First-principles data

According to DFT (PBEsol), HfV4C3 [P63/mmc] (at 5 GPa) has a calculated bandgap energy of 0.00 eV.

At the DFT (PBEsol) level, barium disilicide [No. 213] (lattice fixed to that of SrSi2) shows a lowest q = 0 optical phonon frequency ν_opt (minus sign if imaginary) of 60.74 cm⁻¹.

According to PBE+U, manganese lead oxide (Mn3Pb2O9) [No. 9] has a total magnetic moment per atom of 0.50 μB/atom.

According to rVV10, a 2D sheet of GeSb2Se2Te2 (uniaxial strain of +1% in the sheet plane, transverse to the shortest primitive vector) has a ΔE vs. the undeformed cell of 0.503 meV per atom and a uniaxial membrane stress (negative in compression) of 0.746 N/m.

According to DFT (PBEsol), PbSi5Ge4C2 [Cm] has a volume per atom of 18.5 Å³/atom.

According to DFT (PBEsol), TiO2 [P42/nmc] (on the lattice of HfO2) (remark: without LO-TO splitting) has a highest Γ-point phonon frequency of 577 cm⁻¹. Experiment gives unstrained TiO2 (rutile, P42/mnm) a highest zone-centre phonon of 826 cm⁻¹ (Raman).

According to DFT-LDA, Sn4Hf3GeN8 [No. 6] has a d_min(Sn–first shell) of 2.174 Å and a longest Sn bond length in the first coordination shell of 2.265 Å.

According to DFT-LDA, ideal beta-cristobalite germanium dioxide [No. 227] (remark: doubtful) has a harmonic average of the effective mass of holes over crystal directions of 1.910 m_e.

At the revPBE level, zinc indium germanide (ZnInGe) [No. 216] shows a DOS within ~0.2 eV of EF of 0.505 states/eV per atom and a Fermi velocity averaged over the Fermi surface of 9.278 10⁵ m/s.

According to DFT (PBEsol), LiAsP3O10H [No. 5] has a calculated lowest direct bandgap of 4.481 eV.

At the WC level, Ni2PdSn intermetallic [No. 216] (remark: without LO-TO splitting) shows a highest Γ-point phonon frequency of 219 cm⁻¹.

At the DFT (r2SCAN) level, calcium zirconate [No. 62] shows a crystallographic density Dx of 4.288 g/cm³, an avg. NN distance rNN of 2.111 Å, a cell parameter a of 5.479 Å, a b of 9.804 Å, a lattice parameter c of 5.170 Å and an avg. NN distance at the Ca site (4 neighbors) of 2.219 Å. In the lab, it shows a density of 4.621 g/cm³ (perovskite type, X-ray cell volume) and a = 4.02 Å (perovskite, on the paper's own axes).

According to revPBE+D3(BJ), GaAl6As5Sb2 [No. 160] has a formation energy of -0.25 eV/atom.

According to PET-OMat-S (machine-learned potential), CdIn2GeO6 [No. 187] (8 GPa) has a volume per atom of 12.8 Å³/atom.

According to DFT (PBE), zinc sulfide [No. 186] (+3.38% [1-100]/[0001] shear strain) has a me* of 0.17 m_e. Experiment gives unstrained ZnS (hexagonal (C6v)) an electron mass of 0.28 m_e (single crystal).

At the LDA (VWN) level, TaWCN [No. 174] shows a DOS within ~0.4 eV of EF of 0.158 states/eV per atom.

At the hybrid DFT (HSE06) level, cesium mercury selenide (Cs2HgSe) [No. 225] (lattice fixed to that of Cs2HgTe) shows a calculated lowest direct bandgap of 2.423 eV.

According to MACE-MPA-0 (machine-learned potential), Co2Pt5NiSi8 [Cm] has an arithmetic mean of the Voigt and Reuss shear moduli of 79.40 GPa, an aggregate Young's modulus Y (VRH) of 208.8 GPa, an isotropic Poisson ratio (VRH) of 0.315, a polycrystalline longitudinal elastic wave velocity vl of 5.364 km/s, an isotropic aggregate VS of 2.788 km/s and an elastic Debye temperature θD of 385.6 K.

At the rev-vdW-DF2 level, SbBP2 [P-3m1] shows a formation energy of 0.04 eV/atom.

At the hybrid DFT (HSE06) level, Zn3SeTe2 [No. 119] shows a calculated lowest direct bandgap of 2.113 eV.

According to MACE-MPA-0 (machine-learned potential), SrBa2F6 [P-3m1] has a volume per atom of 19.6 Å³/atom.

According to DFT-LDA, titanium vanadium cobalt silicide (TiV3Co4Si4) [No. 6] (remark: doubtful: it includes the strain energy of another functional's geometry) has a formation energy of -0.68 eV/atom.

At the Tersoff (force field) level, ordered Ge0.375Si0.625 [No. 38] (-1.6% axial strain in the [010] direction) shows a lowest q = 0 optical phonon frequency ν_opt (minus sign if imaginary) of 123.3 cm⁻¹.

At the DFT (r2SCAN) level, MgZnAl4O8 [Cm] (+1.5% biaxial strain in the (001) plane, other dimensions held) shows an average in-plane stress (σxx + σyy)/2 (tensile > 0) of 6.466 GPa.